{"formula": "Zn2InSbO6", "sg": "No. 146", "xc": "DFT (r2SCAN)", "density [g/cm³]": 6.79, "cohesive energy [eV/atom]": 4.17}
{"formula": "MnTi15S32", "sg": "No. 8", "xc": "hybrid DFT (HSE06)", "computed band gap [eV]": 0.37}
{"formula": "Sc11Ga20ReO48", "sg": "F222", "xc": "DFT (r2SCAN)", "shear modulus [GPa]": 88, "Young's modulus [GPa]": 227}
{"formula": "Ag2CdSiSeS3", "sg": "No. 31", "xc": "DFT (r2SCAN)", "volume [Å³/atom]": 23.0}
{"formula": "ZnSiAsP", "sg": "No. 9", "xc": "DFT (r2SCAN)", "magnetic moment [μB/atom]": 0.00}
{"formula": "LaZn3Ge", "sg": "No. 63", "xc": "DFT (r2SCAN)", "bulk modulus [GPa]": 82}
{"formula": "GaZr3N2", "sg": "P63/mmc", "case": "(10-11) surface", "xc": "DFT (r2SCAN)", "surface energy [J/m2]": 1.79}
{"formula": "HgGa4As4S", "sg": "No. 160", "xc": "hybrid DFT (HSE06)", "formation energy [eV/atom]": -0.43}
{"formula": "YPd2Si", "sg": "No. 62", "case": "neutral Pd vacancy defect", "xc": "DFT (r2SCAN)", "change of the net moment by a vacancy [μB]": 0.00}
{"formula": "ThNi2", "sg": "P6/mmm", "xc": "DFT (r2SCAN)", "volume [Å³/atom]": 18.1, "experimental value": "volume 17.34 Å³/atom (diffraction)"}
{"formula": "LiNbO3-type LiTaO3", "xc": "r2SCAN+rVV10", "magnetic moment [μB/atom]": 0.00}
{"formula": "V5Mn6Ga", "sg": "Immm", "case": "double counting: fixed, kelvin: 600", "xc": "r2SCAN+DMFT at 600 K with a fixed double counting", "magnetic ions' share of the states at the poorer edge of the gap by DMFT, taken as 0 if there is no gap or a wide band sets it [%]": 0.00}
{"formula": "Zr3Fe2Si3", "sg": "No. 63", "xc": "DFT (r2SCAN)", "remark": "the magnetic order is undecided", "magnetic moment [μB/atom]": 0.00}
{"formula": "NaMgBO3", "sg": "No. 15", "xc": "hybrid DFT (HSE06)", "computed least direct gap [eV]": 5.66}
{"formula": "HfNCl", "sg": "No. 166", "xc": "hybrid DFT (HSE06)", "computed least direct gap [eV]": 3.64, "computed band gap with spin-orbit coupling [eV]": 3.19, "experimental value": "smallest direct gap 4.0 eV (powder, optical spectroscopy), band gap 3.5 eV (β, indirect, approximate)"}
{"formula": "YSc2N3", "sg": "P-3m1", "xc": "r2SCANh", "computed least direct gap [eV]": 1.71, "density [g/cm³]": 4.93, "energy above competing phases [meV/atom]": 56}